First-principles data

- TaWN in P3m1, constrained to the TaWC lattice: GGA-PBEsol (remark: doubtful) phonon resistivity ρph perpendicular to c at T = 300 K 50.41 μΩ cm, c-axis ρe-ph at 300 K 34.03 μΩ cm, e-ph coupling constant 1.928, electronic MFP λe (T = 300 K) 1.662 nm
- Nb₃W₃Al₂ in R32: GGA-PBEsol (remark: doubtful) phonon resistivity ρph perpendicular to c at T = 300 K 106.3 μΩ cm, c-axis ρe-ph at 300 K 108.8 μΩ cm, e-ph coupling constant 1.003, electronic MFP λe (T = 300 K) 1.296 nm
- CaPd₅ in P6/mmm: GGA-PBEsol phonon resistivity ρph perpendicular to c at T = 300 K 19.24 μΩ cm, c-axis ρe-ph at 300 K 14.40 μΩ cm, e-ph coupling constant 0.374, electronic MFP λe (T = 300 K) 6.759 nm
- Ni₃C in P6₃22: GGA-PBEsol phonon resistivity ρph perpendicular to c at T = 300 K 18.26 μΩ cm, c-axis ρe-ph at 300 K 11.77 μΩ cm, e-ph coupling constant 0.261, electronic MFP λe (T = 300 K) 6.523 nm
- tetragonal CaSi₂: GGA-PBEsol phonon resistivity ρph perpendicular to c at T = 300 K 22.75 μΩ cm, c-axis ρe-ph at 300 K 42.38 μΩ cm, e-ph coupling constant 0.404, electronic MFP λe (T = 300 K) 8.418 nm; vs experimental value: CaSi2 (6-layer polytype, R-3m): resistivity = 63 μΩ cm (single crystal, 295 K), resistivity = 56 μΩ cm (single crystal, 295 K)
- VGeSi in I4mm, on the lattice of WGeSi: r²SCAN phonon resistivity ρph perpendicular to c at T = 300 K 14.19 μΩ cm, c-axis ρe-ph at 300 K 17.98 μΩ cm, e-ph coupling constant 0.288, electronic MFP λe (T = 300 K) 8.412 nm
- alpha-W, (001) in-plane biaxial strain of -3%, no out-of-plane cell relaxation: GGA-PBEsol phonon resistivity ρph perpendicular to c at T = 300 K 4.131 μΩ cm, c-axis ρe-ph at 300 K 4.332 μΩ cm, e-ph coupling constant 0.298, electronic MFP λe (T = 300 K) 18.50 nm; vs experimental value: unstrained W (Im-3m): electron–phonon coupling constant = 0.28 (bulk value); unstrained W (bcc, Im-3m): resistivity = 5.65 μΩ cm (300 K), resistivity = 5.3 μΩ cm (296 K)
- VNbCN in R3m: GGA-PBEsol phonon resistivity ρph perpendicular to c at T = 300 K 44.77 μΩ cm, c-axis ρe-ph at 300 K 76.81 μΩ cm, e-ph coupling constant 1.046, electronic MFP λe (T = 300 K) 1.877 nm
- LaB₆ in Pm3̄m, uniaxial [001] strain of +2%: GGA-PBEsol phonon resistivity ρph perpendicular to c at T = 300 K 7.749 μΩ cm, c-axis ρe-ph at 300 K 7.817 μΩ cm, e-ph coupling constant 0.229, electronic MFP λe (T = 300 K) 21.61 nm; vs experimental value: unstrained LaB6 (Pm-3m): resistivity = 15 μΩ cm (300 K), electron–phonon coupling constant = 0.33 (by McMillan's formula, from superconducting transition temperature); unstrained LaB6 (simple cubic, CsCl-type, Pm-3m): resistivity = 15 μΩ cm (293 K)
- α-Zr in P63/mmc: r²SCAN phonon resistivity ρph perpendicular to c at T = 300 K 44.36 μΩ cm, c-axis ρe-ph at 300 K 37.95 μΩ cm, electronic MFP λe (T = 300 K) 3.929 nm; vs experimental value: resistivity = 40 μΩ cm (hexagonal, 273 K), resistivity = 40 μΩ cm (α hcp)
- HfTi₂N₃ in P3̄m1: r²SCAN phonon resistivity ρph perpendicular to c at T = 300 K 24.14 μΩ cm, c-axis ρe-ph at 300 K 23.45 μΩ cm, e-ph coupling constant 0.790, electronic MFP λe (T = 300 K) 3.635 nm
- body-centered cubic V, -0.5% (001) biaxial strain: r²SCAN (remark: doubtful) phonon resistivity ρph perpendicular to c at T = 300 K 29.29 μΩ cm, c-axis ρe-ph at 300 K 29.57 μΩ cm, e-ph coupling constant 1.833, electronic MFP λe (T = 300 K) 1.376 nm; vs experimental value: unstrained V (Im-3m): resistivity = 20.2 μΩ cm (300 K), electron–phonon coupling constant = 0.6 (empirical, from tunnelling, Tc and specific heat); unstrained V (bcc, Im-3m): resistivity = 20 μΩ cm (298 K)